DFT results

Task: estimate the optB88-vdW result for MgLa2Co2 in Cmmm (spins ferromagnetic) (remark: doubtful: it includes the strain energy of another functional's geometry).
Answer: energy of formation -0.05 eV/atom

Q: What does LAK give for La$_2$TaNbN$_4$O$_2$ in #6 (remark: doubtful: it includes the strain energy of another functional's geometry)?
A: The energy of formation is -2.16 eV/atom.

Q: What does LDA give for RbTaI$_6$ (rubidium tantalum iodide) in #166 (remark: doubtful: it includes the strain energy of another functional's geometry)?
A: The energy of formation is -1.01 eV/atom.

Task: estimate the PET-OMat-S (machine-learned potential) result for Pt$_{6}$IrFe in I4/mmm.
Answer: energy of formation -0.10 eV/atom

Q: What does r2SCAN give for MgAu4In2 in I4/mmm?
A: The energy of formation is -0.23 eV/atom.

Q: What does PBEsol give for Ga2Al4As3Bi3 in P3m1?
A: The energy of formation is -0.07 eV/atom.

Q: What does PET-MAD-S 1.6 (machine-learned potential) give for SrMg$_2$Au$_2$Al$_2$ intermetallic in #166?
A: The energy of formation is -0.50 eV/atom.

Q: What does AM05 give for Y2Si2O7 in P21/m (remark: doubtful: it includes the strain energy of another functional's geometry)?
A: The energy of formation is -3.21 eV/atom.

Q: What does vdW-DF3-opt1 give for Cu4Cd3GeBi4 in P-43m?
A: The energy of formation is 0.11 eV/atom.

Task: estimate the HSE06 result for TiMn$_2$Te$_6$ (titanium manganese telluride) in #164 (remark: doubtful: it includes the strain energy of another functional's geometry).
Answer: energy of formation -0.46 eV/atom

Q: What does AM05 give for Sc$_2$Zn intermetallic in #139 (remark: doubtful: it includes the strain energy of another functional's geometry)?
A: The energy of formation is -0.22 eV/atom.

Task: estimate the r²SCAN+rVV10 result for Ba$_2$MgB$_2$O$_6$ in #166 (remark: doubtful: it includes the strain energy of another functional's geometry).
Answer: energy of formation -3.11 eV/atom

Q: What does AM05 give for RbK4CuBi2 in R-3m?
A: The energy of formation is -0.26 eV/atom.

Task: estimate the r2SCAN result for dizirconium silicide in #189.
Answer: energy of formation -0.78 eV/atom
In the lab, Zr2Si (CuAl2 type, I4/mcm) shows a formation enthalpy of -50 kcal/mol, or -0.723 eV/atom (298 K).

Task: estimate the MACE-MPA-0 (machine-learned potential) result for 6H-carborundum in #186 (initially P63mc).
Answer: energy of formation -0.28 eV/atom
In the lab, it shows a formation enthalpy of -65.2 kJ/mol (6H, 298 K).

Q: What does LDA give for NbVFe$_6$ intermetallic in #187 (remark: doubtful: it includes the strain energy of another functional's geometry)?
A: The energy of formation is -0.08 eV/atom.

Task: estimate the MACE-MPA-0 (machine-learned potential) result for LuBiO3 in R3c.
Answer: energy of formation -2.60 eV/atom

Task: estimate the HSE06 result for La2Co2PbGe3Si2 in Iba2 (remark: doubtful: it includes the strain energy of another functional's geometry).
Answer: energy of formation -0.42 eV/atom

Task: estimate the MACE-MPA-0 (machine-learned potential) result for copper germanium selenide in #8.
Answer: energy of formation -0.21 eV/atom
In experiments on Cu2GeSe3 (Cc), the formation enthalpy is -173.9 kJ/mol (powder, 298 K, EMF with a solid Cu+ electrolyte).

Task: estimate the rev-vdW-DF2 result for 2H-tungsten(IV) telluride.
Answer: energy of formation -0.05 eV/atom
Experiment gives WTe2 (Pmn21) a formation enthalpy of -38 kJ/mol (single crystal, 298.15 K, fluorine combustion calorimetry).

Task: estimate the r²SCAN+rVV10 result for Sn$_2$HfPbO$_6$ (tin hafnium lead oxide) in #146.
Answer: energy of formation -1.97 eV/atom

Q: What does PBEsol give for Ga$_5$P$_2$As$_2$Sb in #160?
A: The energy of formation is -0.27 eV/atom.

Q: What does r2SCAN give for Co$_2$AlInO$_8$ (cobalt aluminum indium oxide) in #2?
A: The energy of formation is -1.46 eV/atom.

Q: What does PBEsol give for TiPtPb intermetallic in #216?
A: The energy of formation is -0.51 eV/atom.

Task: estimate the PBEsol result for chalcopyrite copper gallium ditelluride.
Answer: energy of formation -0.22 eV/atom
Measurements on CuGaTe2 (I-42d) find a formation enthalpy of -168.2 kJ/mol.

Task: estimate the MACE-MPA-0 (machine-learned potential) result for Ga$_3$BAs$_4$ in #156.
Answer: energy of formation -0.10 eV/atom

Q: What does PBEsol give for Hg3ZnSe2Te2 in R3m?
A: The energy of formation is -0.22 eV/atom.

Q: What does PET-MAD-S 1.6 (machine-learned potential) give for Zn7S5SeTe in R3m?
A: The energy of formation is -0.90 eV/atom.

Q: What does MACE-MPA-0 (machine-learned potential) give for Mn$_2$Fe$_3$Ni$_5$ intermetallic in #123?
A: The energy of formation is -0.03 eV/atom.

Q: What does LDA give for Ge$_2$SSe in #160?
A: The energy of formation is -0.24 eV/atom.

Task: estimate the PET-OMat-S (machine-learned potential) result for Mn$_2$Hg$_3$Se$_2$Te$_3$ in #12.
Answer: energy of formation -0.15 eV/atom

Task: estimate the MS-PBEl result for Au6CdAs in Pmm2.
Answer: energy of formation -0.02 eV/atom